When BeZnO₂ in I4̄2d, no. 122 (+1.5% equibiaxial strain in (100), other strain components zero) is calculated with r2SCAN meta-GGA, the calculated smallest direct gap is 3.240 eV.
When In₄P₃As in P3m1, no. 156 ([0001] axis strained uniaxially by +0.8%) is calculated with DD-RSH-CAM, the calculated smallest direct gap is 1.000 eV.
We ran HSE06 hybrid DFT on Na₂MgZrSe₄ in P2/m, no. 10 (+1% equibiaxial strain in (010), other strain components zero) and found that its calculated smallest direct gap is 1.499 eV.
Measurements on Si (phase not stated) find a smallest direct gap of 3.4 eV (4 K). We ran DFT-LDA on silicon in C2/m, no. 12 and found that its calculated smallest direct gap is 0.443 eV.
When Ca₂AgO₆I in R3, no. 146 is calculated with DD-r2SCANH, the calculated smallest direct gap is 4.232 eV.
As measured, unstrained GaSe (R3m) has a band gap of 2.0 eV. We ran HSE06+D3 on γ-gallium selenide in R3m, no. 160 ([11̄00] axis strained uniaxially by +1%) and found that its calculated smallest direct gap is 1.814 eV, its energy relative to the unstrained cell is 0.135 meV/atom and its uniaxial stress, positive in tension is 0.930 GPa.
In experiments on Bi2Se2Te (alloy, R-3m), the band gap is 0.25 eV (ARPES at 10-80 K). We ran optB86b-vdW on skippenite (Bi2Se2Te) in R-3m and found that its calculated smallest direct gap is 0.541 eV.
We ran HSE12s on SrSiNb2O8 in C2/m and found that its calculated smallest direct gap is 6.397 eV, its hole mass (harmonic mean over directions) is 1.428 m_e, its shear modulus (Hill average) is 36.33 GPa, its Young's modulus (Hill average) is 91.43 GPa, its Poisson's ratio (Hill average) is 0.258 and its longitudinal speed of sound in a polycrystal is 5.193 km/s.